First-principles data

We ran PET-OMat-S (machine-learned potential) on Ta3CN2 (Amm2) (+1.6% uniaxial strain along [100]) and found that its mean atomic volume is 11.8 Å³/atom.
We ran DFT (PBEsol) on β-Ti3Au (Pm-3n) (+1% isotropic strain within the (001) plane) and found that its density of states within about 0.2 eV of the Fermi energy is 0.967 states/eV per atom, its E(ε) − E(0) is 2.653 meV atom⁻¹ and its direction-averaged in-plane stress σ_ip (positive for tension) is 2.978 GPa.
When CdZnO2 (P3m1) (+1.5% biaxial strain in the (10-10) plane, other dimensions held) is calculated with PBEsol+U, the E(ε) − E(0) is 5.104 meV atom⁻¹ and the direction-averaged in-plane stress σ_ip (positive for tension) is 3.813 GPa.
We ran revPBE on IrPtSi2 (P21/m) (-3.6% biaxial strain in the (001) plane) and found that its density of states within about 0.2 eV of the Fermi energy is 0.133 states/eV per atom.
We ran r2SCAN+D3(BJ) on K2Te (Fm-3m) (+4.5% shear strain between [001] and [110]) and found that its CBM effective mass is 0.31 mₑ.
We ran DFT (PBEsol) on argutite (germania) (+2% equibiaxial strain in (001), other strain components zero) and found that its average nearest-neighbor distance is 1.899 Å, its min. O–1NN distance is 1.899 Å and its longest O bond length in the first coordination shell is 1.969 Å.
We ran GFN1-xTB (tight binding) on TiO2-II (Pbcn) (remark: doubtful) and found that its CBM effective mass is 4.20 mₑ. As measured, TiO2 (anatase, I41/amd) has an electron mass of 1 m_e (approximate).
When Sr2HfZrO6 (Fm-3m) is calculated with r2SCAN meta-GGA, the volumetric mass density is 6.385 g/cc, the average nearest-neighbor distance is 2.228 Å, the cell parameter a is 8.256 Å and the mean distance between the zirconium site and the 6 closest atoms is 2.075 Å.
We ran MACE-MPA-0 (machine-learned potential) on scheelite-type yttrium orthovanadate and found that its mean atomic volume is 12.4 Å³/atom. Experiment gives YVO4 (I41/amd) a volume of 13.28 Å³/atom (diffraction).
When BaPCl (I4mm) is calculated with TPSS, the calculated energy band gap is 0.50 eV.
We ran PET-OMat-S (machine-learned potential) on Cr2As (P4/nmm) and found that its mean atomic volume is 13.4 Å³/atom. As measured, Cr2As (P4/nmm) has a volume of 13.64 Å³/atom (diffraction).
We ran DFT (PBEsol) on defect chalcopyrite CdGa2S4 (I-4) (-3% uniaxial strain along [100]) and found that its E(ε) − E(0) is 2.415 meV atom⁻¹ and its uniaxial stress σ (positive in tension) is -1.060 GPa.
We ran DFT (PBEsol) on AlIn2GaO6 (R3) (-1.5% isotropic strain within the (0001) plane) and found that its mean atomic volume is 10.9 Å³/atom.
We ran r2SCAN+D3(BJ) on NbMoSe4 (Cm) (-0.75% uniaxial strain along [100]) and found that its density of states within about 0.2 eV of the Fermi energy is 0.542 states/eV per atom, its E(ε) − E(0) is 0.276 meV atom⁻¹ and its uniaxial stress σ (positive in tension) is -0.402 GPa.
When VMo2Mn6Ni3 (R-3m) is calculated with DFT (PBE), the cell parameter a is 5.121 Å and the cell length c is 19.02 Å.
When δ′-niobium nitride (P63/mmc) (+3% isotropic strain within the (0001) plane) is calculated with DFT-LDA, the mean atomic volume is 10.6 Å³/atom. Experimentally, unstrained NbN (P63/mmc) has a volume of 10.55 Å³/atom (diffraction).